Formula, Space group, Case, Functional, Result, experimental value
NiAs-type TiSb, -, NSP calculation, DFT-r2SCAN, volume 22.0 Å³ per atom, TiSb (P63/mmc): volume 22.91 Å³/atom (diffraction)
Gd₂CoOs₃Ge₄, #115, -, DFT-r2SCAN, bulk modulus 150 GPa, -
Ba₈Y₄CuW₃O₂₄, #139, -, r²SCAN+U+rVV10, density 6.87 g/cm³; energy above competing phases 19 meV/atom, -
CoSbS, #61, -, DFT-HSE06, theoretical band gap 1.31 eV, "band gap 0.62 eV (single crystal, 10 K, absorption edge in optical conductivity)"
LiFe4Ni15, P4/mmm, -, DFT-r2SCAN, formation energy -0.10 eV per atom, -
Mg₃Se₂S, #9, -, DFT-HSE06, theoretical band gap 3.85 eV, -
B2 ScCo, -, -, DFT-r2SCAN, net magnetic moment 0.00 μB per atom, -
Zr₃S, #86, (121) slab, DFT-r2SCAN, surface energy 1.53 J/m², -
Sm3CoGa2, Pnma, -, DFT-r2SCAN, density 7.51 g/cm³; energy above competing phases 47 meV/atom; states at Fermi level 0.76 per eV per atom, -
CaV₂O₅, #59, -, r²SCAN+U+rVV10, theoretical band gap 1.66 eV, -
ScAsS, #129, -, r²SCAN+rVV10, theoretical band gap 0.00 eV, -
LaNiSi₂, #63, -, DFT-r2SCAN, volume 18.0 Å³ per atom, -
AlCrSbO₆, #102, -, DFT-r2SCAN, density 5.51 g/cm³; energy above competing phases 25 meV/atom; cohesive energy 5.21 eV/atom, -
ErCrO4, I41/amd, -, DFT-r2SCAN, formation energy -2.87 eV per atom, -
δ-Y₂S₃, -, -, r²SCAN+rVV10, shear modulus 34 GPa; Young's modulus 88 GPa, -
Ba2NbO4, I4/mmm, -, r²SCAN+DMFT at 600 K, "magnetic ions' share of the states at the poorer edge of the gap by DMFT, taken as 0 if there is no gap or a wide band sets it 0.00 %", -